First-principles data

At the PBEsol level, a (010)-oriented surface of orthorhombic Li5NBr2 [Immm] (6.0-Å-thick slab) shows an ionization energy of 4.28 eV.

At the r2SCAN level, Nb substituting for Ti in Ti2GaN [P63/mmc] (1 in 16) shows a ΔE_sub of 1.00 eV.

At the HSE06+D3(BJ) level, ZrS3 [P21/m] shows a calculated max. energy gap near EF of 1.876 eV and a calculated ε(lowest unoccupied) − ε(highest occupied) of 1.876 eV. As measured, ZrS3 (P21/m) has a band gap of 2.0 eV (roughly, at an unstated temperature).

According to HSE06, Se substituting for Cl (site 2 of 3) in TcCl3 [R-3m] (1 in 18) has a net magnetic moment of the simulation cell (spin only) of 1 μ_B and a largest on-site spin moment of 1.543 μ_B.

At the r2SCAN level, the (001) surface of Eu5Pd2 [C2/c] (11.4 Å film) shows a net magnetization of 5.26 μB per atom.

At the PBEsol level, triclinic SrBiVO5 [P-1] shows an atomic volume of 15.6 Å³ per atom.

According to LDA, a (10-10)-oriented surface of rhombohedral LaNiAl4Ge2 [R-3m] (5.9-Å-thick slab) (remark: doubtful: it includes the strain energy of another functional's geometry) has a specific surface energy of 1.54 J m⁻².

According to BEEF-vdW, a neutral H vacancy in trigonal RbGaBiH [P3m1] (periodic cell with 36 atoms) (remark: doubtful) has a net magnetic moment of the simulation cell (spin only) of 0.500 μ_B and a largest on-site spin moment of 0.076 μ_B.

At the LDA level, a 2D sheet of monoclinic RhMnSe4 [P2/m] (1 ML) shows an electronic density of states near the Fermi level (within about 0.2 eV) of 0.574 states/eV per atom, a spin polarisation of the electronic states near the Fermi level of -6.08 % and a largest on-site spin moment of 2.837 μ_B.

At the SevenNet-0 (machine-learned potential) level, a Sc-for-Ti substitution in tetragonal TiV5Pd2 [P-4m2] (1 of 4 replaced) shows a ΔE_sub of 0.48 eV.

According to MACE-MPA-0 (machine-learned potential), a neutral Cu vacancy in Ca4CuGa [I422] (24-atom cell, from the pure elements) has a defect formation enthalpy ΔHf of 0.38 eV.

According to HISS+SOC, the (010) surface of In2Ga3P4As [Cm] (6.0 Å film) has an electron affinity (EA) of 4.55 eV.

According to HSE06, a neutral Hf vacancy (site 1 of 2) in trigonal HfTaNbN3 [P3m1] (periodic cell with 48 atoms) has an electronic density of states near the Fermi level (within about 0.4 eV) of 0.174 states/eV per atom.

According to HSE06, a Pb-for-Sb substitution in cubic Sr4SbTe3 [Pm-3m] (1 of 4 replaced) has a ΔE_sub of 0.89 eV.

According to r2SCAN+SOC, a (11-20)-oriented surface of rhombohedral Mo4C3 [R3m] (7.5-Å-thick slab) has an E_vac − EF of 4.25 eV.

At the PBEsol level, a Sn-for-Al substitution (site 1 of 3) in orthorhombic TiAl2 [Cmmm] (1 of 24 replaced) shows an electronic density of states near the Fermi level (within about 0.4 eV) of 0.483 states/eV per atom.

According to r2SCAN, neutral Cu on the Si site (3-fold site) in orthorhombic Ca2LaCu4Si4 [Immm] (33 atoms per supercell, pure elements as reference) has a defect formation enthalpy ΔHf of 1.37 eV.

According to PBEsol, a Ni-for-Si substitution (site 2 of 2) in 4H-SiC (1 of 16 replaced) (remark: doubtful: the moment doesn't fit the electron count, so bands are partly filled on this k-mesh) has a net magnetic moment of the simulation cell (spin only) of 0.810 μ_B and a largest on-site spin moment of 0.361 μ_B.

At the PBEsol level, a Mn-for-Na substitution in double perovskite Rb2NaInF6 (1 of 4 replaced) (remark: doubtful: the moment doesn't fit the electron count, so bands are partly filled on this k-mesh) shows a net magnetic moment of the simulation cell (spin only) of 5.407 μ_B and a largest on-site spin moment of 4.359 μ_B.

At the r2SCAN+SOC level, a neutral Hf vacancy (site 2 of 2) in rhombohedral Hf2TaAlC3 [R3m] (28 atoms per supercell, pure elements as reference) (remark: doubtful: it includes the strain energy of another functional's geometry) shows a defect formation enthalpy ΔHf of 7.51 eV.

At the vdW-DF3-opt2 level, TiW6 [R-3m] shows an electronic density of states near the Fermi level (within about 0.4 eV) of 0.470 states/eV per atom.

At the optPBE-vdW level, neutral P on the Al site (next to 3 As and 1 P) in rhombohedral GaAl3P2As2 [R3m] (32 atoms per supercell, pure elements as reference) (remark: doubtful: it includes the strain energy of another functional's geometry) shows a defect formation enthalpy ΔHf of 2.88 eV.

According to r2SCAN, a (101)-oriented surface of tetragonal Ti5Sb3 [I4/mcm] (7.2-Å-thick slab) has an electronic density of states near the Fermi level (within about 0.2 eV) of 0.951 states/eV per atom.

At the HSE06 level, a (001) film of La2Rh2Zn (about 12 Å thick (on the ordered crystal's own axes), with Co for the outermost Rh) shows an electronic density of states near the Fermi level (within about 0.2 eV) of 0.498 states/eV per atom.

According to PBEsol, a neutral Co vacancy (site 2 of 3) in monoclinic Ru2RhCo3Al6 [Pm] (periodic cell with 36 atoms) has an electronic density of states near the Fermi level (within about 0.4 eV) of 0.462 states/eV per atom.

At the HSE06 level, a Pt-for-Cr substitution (6-fold site) in C14 TiCr2 [P63/mmc] (1 of 24 replaced) shows an electronic density of states near the Fermi level (within about 0.4 eV) of 0.452 states/eV per atom.

According to r2SCAN, a (10-10)-oriented surface of trigonal RuIr [P-3m1] (9.4-Å-thick slab) has an average nearest-neighbor distance of 2.618 angstrom, a film thickness t from the outermost nuclear positions of 7.628 angstrom and a minimum interatomic distance of 2.585 angstrom.

At the PBEsol+DMFT level, rhombohedral Sc2MoAl3 [R-3m] shows a maximum long-time d-shell magnetic moment in the paramagnetic phase of 0.171 μ_B and a maximum equal-time d-shell moment of 1.792 μ_B.

According to rev-vdW-DF2, ZrTi3C2 [P-3m1] has an electronic density of states near the Fermi level (within about 0.4 eV) of 0.885 states/eV per atom.

According to PBEsol, tetragonal RhSn4 [I41/acd] has an atomic volume of 22.8 Å³ per atom.

At the SCAN+rVV10 level, a Cd-for-Mg substitution in hexagonal Mg2Cu3Ge [P63/mmc] (1 of 12 replaced) (remark: doubtful: it includes the strain energy of another functional's geometry) shows a ΔE_sub of 0.70 eV.

At the HSE06 level, trigonal HfV3Al2C2 [P3m1] shows an electronic density of states near the Fermi level (within about 0.4 eV) of 0.376 states/eV per atom.